Calculated properties

| Crystal | Symmetry | Case | expt. | Functional | Remark | Calculated energy gap [eV] |
|---|---|---|---|---|---|---|
| PtCoSSe | P-6m2, #187 | - | - | r2SCAN | not the ground state | 0.00 |
| calcium fluoride | Fm-3m, #225 | +2% (001) biaxial strain, out-of-plane dimension fixed | unstrained CaF2 (Fm-3m): band gap 12.0 eV | GW (G₀W₀@PBE) | - | 10.28 |